DFT results

At the PBEsol+D3 level, triclinic C$_{5}$H$_{6}$N$_{2}$S$_{5}$ (P$\bar{1}$) shows a calculated minimum direct band gap of 0.963 eV.
At the PBEsol level, tetragonal LaCuV$_{2}$O$_{7}$Cl (P4/mmm) shows an E$_{f}$ of -2.28 eV per atom.
At the r2SCAN+D3(BJ) level, trigonal TiVNb$_{2}$S$_{8}$ (P$\bar{3}$m1) shows a net magnetization of 0.09 μ_B/atom.
At the SOGGA level, I2Br (C2) (+0.5% uniaxial strain along [100]) (remark: doubtful) shows a directional harmonic mean hole mass ⟨1/m$_{h}$*⟩⁻¹ of 0.970 m_0.
According to PBEsol, ZnIn2 (Fm-3m) (remark: doubtful) has a mean carrier speed at the Fermi energy of 13.69 10⁵ m/s.
According to PBEsol, orthorhombic CdHg$_{2}$S$_{2}$Se (Cmc2$_{1}$) has an E$_{f}$ of -0.31 eV per atom.
According to HSE06, cubic Rb$_{2}$LiAlH$_{6}$ (Fm$\bar{3}$m) has a calculated minimum direct band gap of 3.790 eV, a directional harmonic mean hole mass ⟨1/m$_{h}$*⟩⁻¹ of 0.654 m_0 and a median optical transition energy of 7.979 eV.
At the PBEsol level, HfPdSi (Pnma) (-1.5% biaxial strain in the (001) plane) shows a volume per atom of 15.5 Å3/atom. Experiment gives unstrained HfPdSi (Pnma) a volume of 16.05 Å³/atom (diffraction).
According to WC, RbZnInCl6 (P312) has a calculated band-gap energy of 3.71 eV.
According to r²SCAN, tetragonal Pd$_{4}$NiCuGa$_{2}$ (P4/mmm) has a N(E) within ~0.2 eV of E$_{F}$ of 0.425 states/eV per atom.
At the HSE06+D3 level, cubic CO$_{2}$ (Pa$\bar{3}$) shows an electron effective mass of 0.71 m_0.
According to SOGGA11, MgLa2CoO6 (R-3) (-0.8% uniaxial strain along [0001]) has a N(E) within ~0.2 eV of E$_{F}$ of 0.591 states/eV per atom, a spin polarisation near the Fermi level of -99.76 %, a maximum local spin moment of 0.745 μB, a strain-induced change in total energy of 0.661 meV/atom and a longitudinal stress in uniaxial tension (+) or compression (−) of -1.675 GPa.
According to PET-OMat-S (machine-learned potential), CsCl-type AgSc ((001)-plane biaxial strain: -1%) has a volume per atom of 20.2 Å3/atom. In the lab, unstrained AgSc (Pm-3m) shows a volume of 19.86 Å³/atom (diffraction).
At the PBEsol level, tetragonal CaYPd$_{4}$Si$_{2}$P$_{2}$ (P4mm) (under uniaxial strain of +3% in the [110] direction, other dimensions fixed) shows a calculated band-gap energy of 0.00 eV.
At the WC level, Pb2MnWO6 (Fm-3m) shows a N(E) within ~0.2 eV of E$_{F}$ of 0.220 states/eV per atom, a spin polarisation near the Fermi level of 32.50 % and a maximum local spin moment of 4.159 μB.
According to optB88-vdW, monoclinic Ca$_{2}$ZnNSb (P2$_{1}$/m) ((100)-plane biaxial strain: -0.5%) has a calculated band-gap energy of 0.26 eV.
At the HSE06+D3(BJ) level, monoclinic C$_{4}$HClN$_{2}$S$_{2}$ (P2$_{1}$/c) (under 1.5 GPa pressure) (remark: without LO-TO splitting) shows a highest optical phonon frequency at Γ of 3203 1/cm.
According to r2SCAN+rVV10, tetragonal Cu$_{2}$CrS$_{4}$ (I$\bar{4}$2m) has a lattice parameter a of 5.218 angstrom, a lattice parameter c of 9.917 angstrom, a mass per unit volume of 3.780 g cm⁻³ and an average nearest-neighbor distance ⟨d$_{NN}$⟩ of 2.164 angstrom.
According to SevenNet-0 (machine-learned potential), monoclinic Fe$_{2}$Co$_{3}$Mn$_{4}$ (C2/m) has a volume per atom of 10.6 Å3/atom.
At the PBEsol level, orthorhombic CaLaAgSSe$_{2}$ (Cmcm) shows an E$_{f}$ of -1.54 eV per atom.
At the PBEsol level, tetragonal Ba$_{2}$CoCuN (P4/mmm) shows an E$_{f}$ of -0.30 eV per atom.
According to r²SCAN, Co4GeSi (P4/mmm) (on the lattice of Pt4GeSi) has a N(E) within ~0.2 eV of E$_{F}$ of 0.605 states/eV per atom and a maximum local spin moment of 1.499 μB.
According to PBEsol, Li2HPS4 (P1) has a volume per atom of 18.1 Å3/atom.
At the BEEF-vdW level, cubic Sr$_{2}$RuAlO$_{6}$ (Fm$\bar{3}$m) ((001)-plane biaxial strain: -1%) (remark: not the ground state) shows a net magnetization of 0.29 μ_B/atom.
At the r²SCAN level, Na3Ag3Sb2 (R-3m) shows an E$_{f}$ of -0.34 eV per atom.
At the LDA+U level, cubic BaVO$_{3}$ (Pm$\bar{3}$m) shows a volume per atom of 11.9 Å3/atom.
At the HSE06 level, tetragonal ZrNbPd$_{12}$Sb$_{2}$ (I4/mmm) (uniaxial strain ∥ [100]: +0.8%) shows a calculated band-gap energy of 0.00 eV.
According to MS-PBEl, tetragonal V$_{3}$Co$_{2}$Pt (P4/mmm) has an E$_{f}$ of -0.32 eV per atom.
According to r2SCAN+rVV10, Tl4SSe (C2/m) has a distance from sulfur to the closest atom in its first coordination shell of 2.909 angstrom and a longest S bond length in the first coordination shell of 2.944 angstrom.
At the HSE06+D3(BJ) level, trigonal ReW$_{3}$Se$_{7}$Te (P3m1) shows a lowest optical-branch frequency at the BZ center (negative for an imaginary mode) of 21.04 1/cm.
At the BEEF-vdW level, tetragonal Fe$_{2}$ZnAl (I4/mmm) (alternating spin-up and spin-down (110) planes) shows a N(E) within ~0.4 eV of E$_{F}$ of 0.856 states/eV per atom, a spin polarisation near the Fermi level of 16.63 %, a maximum local spin moment of 2.177 μB and a ΔE relative to the FM-initialized calculation of 121.9 meV per Fe atom.
At the HSEsol level, epsilon-FeSi shows a calculated band-gap energy of 1.42 eV. When it is measured, the band gap is 0.06 eV (B20, approximate value).